DFT results

compound & symmetry & case & method & remark & result & experiment \\
\hline
Al1 As3 In3 Sb1 & Pm & - & MACE-MPA-0 (machine-learned potential) & - & bulk modulus B$_0$ 51 GPa & - \\
HfNbRu$_2$N$_4$ (hafnium niobium ruthenium nitride) & P3m1 & - & r2SCAN+rVV10 & - & volume per atom 12.2 Å3/atom & - \\
Au1 B1 O2 & Fmmm & - & PBEsol & doubtful & m$_e$* 0.76 m_0 & - \\
Ag1 Cu1 Ge1 S4 Zn1 & I$\bar{4}$ & - & r2SCAN & - & calculated band gap E$_g$ 0.73 eV & - \\
Ba$_2$BiTaO$_6$ (barium bismuth tantalum oxide) & C2/m & under uniaxial strain of +1% in the [001] direction & GLLB-SC & - & calculated minimum direct band gap 4.292 eV & Ba2BiTaO6 (R-3): band gap = 3.2 eV (film, 40 nm, optical absorption) \\
B1 Mo2 Sn1 & P6$_3$/mmc & - & rev-vdW-DF2 & doubtful: it includes the strain energy of another functional's geometry & heat of formation -0.12 eV atom⁻¹ & - \\
cubic scandium fluoride & - & - & HISS & - & calculated band gap E$_g$ 10.08 eV & - \\
CsHF2 & R-3m & - & SCAN+rVV10 & - & m$_e$* 0.57 m_0 & - \\